| Formula | Symmetry | System | Functional | Remark | Maximum atom-resolved spin moment [Bohr magnetons] | experiment |
|---|---|---|---|---|---|---|
| 2H-SnS2 | - | bismuth at the tin position, 1-in-9 replacement | r²SCAN+rVV10 | - | 0.085 | - |
| Nb2CuO6 | P-1 | (100) slab, film thickness 14.6 Å | PBEsol+U | not the ground state | 0.693 | - |
| CrInCs2Br6 | Fm-3m | - | DFT (LDA) | not the ground state | 3.278 | - |
| Fe2KRbSe4 | C2 | - | DFT (r2SCAN) | - | 3.418 | - |
| MnCaF6 | C2/m | (010) slab, film thickness 11.4 Å | DFT (LDA) | - | 2.779 | - |
| CrSeI | P21/m | - | DFT (LDA) | - | 3.322 | - |
| Cu2CaSrCl8 | I422 | - | hybrid DFT (HSE06) | - | 0.626 | - |
| Al9Ga15Se12PS11 | P31m | - | TM | doubtful | 0.024 | - |
| MnK2H6 | Fm-3m | - | MN15-L | - | 3.647 | - |
| Mn2PbBr6 | C2/m | atomically thin sheet, 1-layer-thick film | r²SCAN+D3(BJ) | - | 4.617 | - |
| AuEuAs | P6_3/mmc | (11-20) slab, film thickness 4.4 Å | hybrid DFT (HSE06) | - | 6.941 | - |
| rock-salt CeN | - | neutral vacancy on the cerium sublattice, calculated in a cell of 32 atoms | hybrid DFT (HSE06) | - | 0.897 | - |
| TaSmNaKO5 | P4/nmm | (100) slab, film thickness 5.7 Å | HSE12 | - | 4.867 | - |
| MnKSbI6 | P312 | (11-20) slab, film thickness 11.3 Å | DFT (PBEsol) | doubtful: the result may have an error that comes from the set-up or the analysis | 4.412 | - |
| AgCo4Nb | F-43m | - | hybrid DFT (HSE06) | - | 2.006 | - |
| RbCl | R3m | sulfur at the chlorine position (site 2 of 2), with 12.5% sulfur | CAM-B3LYP | doubtful: differences from other cells or methods may come from unequal k-meshes, smearings or other settings | 0.516 | - |
| VNb3S6 | P6_322 | - | HSE12 | - | 1.893 | - |
| Sr2FeO3F | I4mm | - | mTASK | - | 4.076 | - |
| IrIn2BiO8 | Cmmm | (010) surface, 3.5 Å film | DFT (r2SCAN) | not the ground state | 0.812 | - |
| LiMnPO4 | Cmcm | - | BEEF-vdW | not the ground state | 4.544 | LiMnPO4 (Pnma): ordered moment = 4.29 μB (for Mn) |
| NiRb4O4 | C2/m | (010) slab, film thickness 6.3 Å | r²SCAN+rVV10 | - | 1.080 | - |
| AgCeGe | P6_3mc | - | PBEsol+D3(BJ) | - | 0.790 | ordered moment = 1.6 μB (for Ce, neutron powder diffraction) |
| Hg3CdSe3Te | R3m | neutral tellurium antisite on the cadmium site, calculated in a cell of 32 atoms | PBE0-1/3 | - | 0.001 | - |
| CrGeO4 | I4_1md | - | optB88-vdW+U | - | 2.252 | - |